α-titanium(III) chloride, neutral titanium vacancy (VTi), 32-atom host supercell, Ti-rich regime; PET-OMat-S (machine-learned potential) (remark: doubtful: it includes the strain energy of another functional's geometry); E_f 2.64 eV
Zr4CoAu (space group I422, #97), (100) slab, 10.0 Å thick film; DFT-PBE; average distance from each atom to its closest neighbor 2.652 Å; slab thickness between the outermost nuclei 8.301 Å; shortest interatomic distance 2.522 Å
AgBiS2 (space group R-3m), (11-20) surface, 6.1 Å film; PW91; calculated bandgap 0.00 eV; vs experiment: bulk AgBiS2 (cubic distorted rocksalt, Fm-3m): optical gap = 0.9 eV (bulk)
Cd2Mn3Te5 (space group R3m, #160), (11-20) slab, 6.8 Å thick film; DFT-PBEsol (remark: not the ground state); surface energy σ 0.35 J m-2
SnGe3 (space group Fmm2); PW91; formation energy per atom 0.11 eV atom⁻¹
Ni3Al4 (space group C2/m, #12); DFT-PBE; a 11.41 Å; cell parameter along the b axis 3.884 Å; c-axis length 4.798 Å; density 4.657 g/cm^3; average distance from each atom to its closest neighbor 2.417 Å; β (conventional cell) 107.7 °
Rb2SnBr3Cl3 (space group Fmm2, #42); DFT-PBEsol (remark: doubtful); hole conductivity effective mass (directional harmonic mean) 1.224 m_e
ordered W0.25Mo0.75S1.5Se0.5 (space group P-6m2, #187), neutral molybdenum vacancy (VMo) (site 2 of 2), pure-element reservoirs, 36-atom supercell; PBE+D3(BJ); E_f 6.83 eV
β-nickel monoaluminide, (110) slab, 12.2 Å thick film; DFT (LDA) (remark: doubtful: it includes the strain energy of another functional's geometry); surface energy σ 1.91 J m-2
ordered ZnS0.5Se0.25Te0.25 (space group Cm, #8), (010) slab, 6.1 Å thick film; DFT (LDA) (remark: doubtful: it includes the strain energy of another functional's geometry); surface energy σ 0.52 J m-2
yttrium platinum antimonide (space group F-43m, #216); DFT-HSE06; calculated largest gap near EF 0.695 eV; calculated energy gap between occupied and unoccupied states 0.695 eV; vs experiment: band gap = 0.16 eV (high-temperature resistivity)
Hf2VSe6 (space group C2/m); MACE-MPA-0 (machine-learned potential) (remark: doubtful: it includes the strain energy of another functional's geometry); formation energy per atom -1.08 eV atom⁻¹
Bi3SbTe6 (space group Cm), sheet, 2 layers; PBE+D3(BJ); cleaving energy 0.45 J m-2
ordered Hf0.5Zr0.5O2 (space group Pmmn, #59), (010) slab, 7.2 Å thick film; DFT-PBE; E_vac − E_VBM 5.94 eV
ZrCoBi (space group F-43m, #216), (110) slab, 11.0 Å thick film; SCAN; E_vac − E_VBM 4.13 eV
ScAgSn (space group P-62m, #189); DFT-r2SCAN; N(E) within ~0.4 eV of EF 0.240 states/eV per atom
Hf2S (space group P63/mmc), (10-10) surface, 11.7 Å film; DFT-PBE; average distance from each atom to its closest neighbor 2.591 Å; slab thickness between the outermost nuclei 10.53 Å; shortest interatomic distance 2.529 Å
table salt; MS2; calculated minimum vertical band gap 5.950 eV; vs experiment: band gap = 8.7 eV (single crystal, direct)
Ti2TaGe3 (space group P2/c, #13); LAK; N(E) within ~0.4 eV of EF 0.513 states/eV per atom
NiGa2S4, sheet; DFT-PBE; electron affinity 4.30 eV
pyrochlore lanthanum hafnium oxide; DFT-PBEsol; a 10.69 Å; density 8.130 g/cm^3; average distance from each atom to its closest neighbor 2.142 Å; mean bond length at the Hf site for 6-fold coordination 2.077 Å; vs experiment: a = 10.792 Å (polycrystal, 295 K, synchrotron X-ray diffraction), density = 7.84 g/cm³ (pyrochlore)
MoCoSi (space group F-43m, #216); DFT-PBE; bulk modulus B 205 GPa
ordered CdS0.2Te0.8 (space group R3m, #160), (11-20) slab, 9.2 Å thick film; DFT-PBE; electron affinity 4.07 eV
HfTa2Si6 (space group C222, #21); DFT-PBE (remark: doubtful: it includes the strain energy of another functional's geometry); formation energy per atom -0.49 eV atom⁻¹